formula, symmetry, case, method, cell volume per atom [Å³ per atom], experimental value
Sn2STe, P4/mmm, at 0.5 GPa, r²SCAN, 28.4, -
Cd2Bi2S4IBr, Cm, +2.4% biaxial strain in the (001) plane, PET-OMAD-S (machine-learned potential), 25.8, -
orthorhombic NiPt, Imm2, -, MACE-MPA-0 (machine-learned potential), 13.5, -
orthorhombic HfNb₂MoSi₄, Pmmm, at 10 GPa, PET-OMAD-S (machine-learned potential), 14.7, -
In2S3, R-3m, +1% uniaxial strain along [1-100], PET-OMat-S+D3(BJ) (machine-learned potential), 22.2, unstrained In2S3 (R-3c): volume = 21.83 Å³/atom (diffraction)
hexagonal NbSSe, P6̄m2, -, PBE+D3(BJ), 19.3, -
SnGeTe2, P4/mmm, -, LDA, 28.4, -
rock-salt HfN, Fm-3m, -, rSCAN, 11.6, volume = 11.53 Å³/atom (diffraction)
hexagonal Sc₂H₃P₃O₉, P6₃/m, -0.75% biaxial strain in the (0001) plane, r²SCAN, 13.6, "unstrained Sc2H3P3O9 (P63/m): volume = 13.52 Å³/atom (293 K, diffraction)"
Pd2GaSb, Pmn21, -, PBEsol, 17.4, -
orthorhombic YAlO₃, Pnma, +2% uniaxial strain along [001], PBEsol, 10.2, unstrained YAlO3 (P63/mmc): volume = 12.34 Å³/atom (diffraction)
rhombohedral La₂NP, R3̄m, -, PET-OMAD-S (machine-learned potential), 22.2, -
alpha-quartz GeO₂, -, at 5 GPa, PBE, 12.9, "GeO2 (P3121) at ambient pressure: volume = 13.54 Å³/atom (298 K, diffraction)"
rhombohedral InGaAsSb, R3m, -, PW91, 30.2, -
SnHf2SiO8, Imm2, -, PET-OMat-S (machine-learned potential), 11.5, -
BaZnBiF, P4/nmm, -, PBEsol+D3(BJ), 23.2, -
orthorhombic Pb₂SbTaO₆, Pmm2, -, vdW-DF-cx, 16.1, -
tetragonal MnV₂CSn, P4/mmm, -, PBE, 13.2, -
tetragonal K₂TaNbO₆, P4/mmm, -, SevenNet-0 (machine-learned potential), 13.2, -
tetragonal WS₃, P4/nmm, at 2 GPa, PBE+D3(BJ), 26.5, -
WMo3, Pmma, -, PBEsol, 15.5, -
orthorhombic GeSiO₄, Fmmm, at 3 GPa, MACE-MPA-0 (machine-learned potential), 19.2, -
Hf2W2CN3, P-6m2, -, PET-OMat-S (machine-learned potential), 11.2, -
hexagonal TaMn₆Al₃As₃, P6̄m2, -, PBEsol, 13.5, -